{"compound": "Pb4Zr2Sb2O13", "space_group": "#44", "system": "[100] axis strained uniaxially by -1.2%", "method": "PBE0@PBE", "computed energy band gap [eV]": 3.23}
{"compound": "Bi2MnFeO6", "space_group": "#123", "system": "under 4 GPa", "method": "PW91", "computed energy band gap [eV]": 0.00}
{"compound": "WSnS4", "space_group": "#10", "method": "rVV10", "computed energy band gap [eV]": 0.00}
{"compound": "Cu3In2AlO6", "space_group": "#12", "system": "[001] axis strained uniaxially by +3%", "method": "PBE", "computed energy band gap [eV]": 0.59}
{"compound": "Sn2GeSeTe2", "space_group": "#156", "system": "+3% shear deformation between [1-100] and [0001]", "method": "PBE0@PBE", "computed energy band gap [eV]": 1.00}
{"compound": "Ge3SiO8", "space_group": "#12", "method": "HSE06@PBE", "computed energy band gap [eV]": 4.29}
{"compound": "TiHfCN", "space_group": "P4/mmm", "system": "+0.75% biaxial strain in the (001) plane", "method": "PBE", "computed energy band gap [eV]": 0.00}
{"compound": "SnO2", "space_group": "#152", "method": "r2SCAN+D3(BJ)", "computed energy band gap [eV]": 2.31, "experimental value": "SnO2 (P42/mnm): band gap = 3.6 eV (bulk)"}
{"compound": "WMo3S4Se4", "space_group": "#6", "system": "-3% biaxial (001) strain at constant perpendicular cell length", "method": "GFN1-xTB (tight binding)", "remark": "doubtful: it relaxed to a cell whose proportions differ from the given one's by over 8%", "computed energy band gap [eV]": 1.18}
{"compound": "Sb4Se3Te3", "space_group": "#6", "system": "[100] axis strained uniaxially by -1%", "method": "PBEsol0", "computed energy band gap [eV]": 1.29, "experimental value": "unstrained Sb2Se1.5Te1.5 (alloy): optical gap = 0.09 eV (optical properties)"}
{"compound": "NaBiO3", "space_group": "C2/m", "method": "LDA", "computed energy band gap [eV]": 1.06, "experimental value": "NaBiO3 (R-3): band gap = 2.6 eV"}
{"compound": "SnSSe", "space_group": "#164", "method": "PBE0@PBE", "computed energy band gap [eV]": 2.07, "experimental value": "SnSSe (alloy, P-3m1): band gap = 1.59 eV (nanostructure, diffuse reflectance)"}
{"compound": "GeSi11", "space_group": "Cm", "system": "+1.2% biaxial strain in the (001) plane", "method": "GFN1-xTB (tight binding)", "computed energy band gap [eV]": 0.42}
{"compound": "Al2S3", "space_group": "Cc", "method": "HSE06@PBE", "computed energy band gap [eV]": 4.02, "experimental value": "Al2S3 (P61): band gap = 4.1 eV"}
{"compound": "Zn3S2Se", "space_group": "#186", "method": "WC", "computed energy band gap [eV]": 1.70}
{"compound": "KLaZr2O6", "space_group": "Pmm2", "system": "on the lattice of KLaTi2O6", "method": "PBE", "computed energy band gap [eV]": 3.29}